Simulation summary

triclinic Mg9LaRh3 (space group P-1, #2), neutral vacant rhodium site (next to 10 Mg), 26-atom cell / PBEsol / density of states within about 0.4 eV of the Fermi level: 0.634 states/eV per atom
orthorhombic LuAlSi (space group Cmcm, #63), neutral lutetium-on-aluminum antisite, 36-atom cell, from the pure elements / r2SCAN+SOC (remark: doubtful: it includes the strain energy of another functional's geometry) / formation energy: 0.82 eV
orthorhombic ordered In0.25Ga0.75N (space group Pmm2, #25), carbon replacing nitrogen (next to 2 Ga and 2 In), 1 in 16 / MACE-MPA-0 (machine-learned potential) / substitution energy: 2.22 eV
Lu2Cu2O5 (space group C2/m) / PBEsol / volume: 11.6 Å³/atom; vs expt.: Lu2Cu2O5 (Pna21): volume = 12.50 Å³/atom (diffraction)
tetragonal CaY4Pt5 (space group P4/mmm, #123) / PET-OMAD-S (machine-learned potential) / elastic constant C44: 39.13 GPa / Poisson's ratio (Hill average): 0.330 / longitudinal speed of sound in a polycrystal: 3.674 km/s / transverse speed of sound in a polycrystal: 1.853 km/s / elastic Debye temperature: 225.7 K
orthorhombic Sr3VN3 (space group Cmcm, #63), neutral vacant nitrogen site (site 1 of 2), 28-atom cell / HISS (remark: doubtful: differences from other cells or methods may come from unequal k-meshes, smearings or other settings) / largest spin moment on one atom: 1.170 μB
trigonal ZrTaSe2Te2 (space group P-3m1, #164), neutral tellurium interstitial, 24-atom cell, from the pure elements / PET-OMAD-S (machine-learned potential) (remark: doubtful: it includes the strain energy of another functional's geometry) / formation energy: 1.34 eV
orthorhombic ruthenium monoboride (RuB) (space group Immm, #71), (100) surface, 7.2 Å film / HSE06 / density of states within about 0.2 eV of the Fermi level: 0.375 states/eV per atom
tetragonal BaMgCu (space group P4/nmm, #129) / PBEsol / elastic constant C33: 17.76 GPa / elastic constant C44: 13.03 GPa / Poisson's ratio (Hill average): 0.250 / longitudinal speed of sound in a polycrystal: 2.783 km/s / transverse speed of sound in a polycrystal: 1.608 km/s / elastic Debye temperature: 174.3 K
orthorhombic CdHg2STe2 (space group Imm2, #44), (100) surface, 4.5 Å film / HISS+SOC / ionization energy: 5.70 eV
tetragonal ordered Hf0.5Ti1.5Pd (space group P4mm, #99) / PBEsol / volume: 16.4 Å³/atom
rhombohedral SrPd2In (space group R-3m, #166), (11-20) surface, 11.5 Å film / HSE12s+SOC / work function: 3.56 eV
hexagonal GdCuIn (space group P-62m, #189), (10-10) surface, 19.2 Å film / PBEsol / computed band gap: 0.00 eV
GdH3 (space group P-3c1) / PBEsol / density of states within about 0.4 eV of the Fermi level: 0.026 states/eV per atom / largest spin moment on one atom: 6.821 μB
rhombohedral AgTlO2 (space group R-3m, #166) / SevenNet-0 (machine-learned potential) / volume: 17.1 Å³/atom
TaNbMoP3 (space group Amm2), (010) surface, 6.5 Å film / PBEsol (remark: doubtful: the cells may differ in a second way, such as a distortion that only some of them made, so their differences needn't come from the stated change) / density of states within about 0.2 eV of the Fermi level: 0.648 states/eV per atom
orthorhombic Ti2WCo3Ge3 (space group Amm2, #38), (010) surface, 15.7 Å film / PBEsol / mean distance to the nearest neighbour: 2.411 Å / distance between the film's outermost nuclei: 14.57 Å / shortest distance between two atoms: 2.284 Å
trigonal ordered HfS0.5Se1.5 (space group P3m1, #156), tantalum replacing hafnium (next to 3 S and 3 Se), 1 in 8 / r2SCAN+D3(BJ) / lattice constant a: 3.687 Å / lattice constant c: 12.23 Å / mean distance from the doped site to its 6 nearest neighbours: 2.559 Å / change in volume per atom: -1.661 %
trigonal SnGeSi10 (space group P3m1, #156), indium replacing tin, 1 in 4 / r2SCAN / lattice constant a: 3.912 Å / lattice constant c: 19.37 Å / mean distance from the doped site to its 4 nearest neighbours: 2.526 Å / change in volume per atom: -0.228 %
LaSnO (space group P4/nmm) / r2SCAN / volume: 23.5 Å³/atom
orthorhombic Y2IrNiAl (space group Imm2, #44), (100) surface, 8.3 Å film / LDA / work function: 3.14 eV
tetragonal FePtNi2 (space group I-4m2, #119), (100) surface, 3.6 Å film / EAM (force field) / surface energy: 2.39 J/m2
rhombohedral PtNi2Si3 (space group R3m, #160), neutral vacant platinum site, 24-atom cell / HSE06 / density of states within about 0.4 eV of the Fermi level: 0.307 states/eV per atom
rhombohedral GeAs2Te4 (space group R-3m, #166) / OFR2 / computed widest gap near the Fermi level: 0.250 eV / computed gap between filled and empty levels: 0.250 eV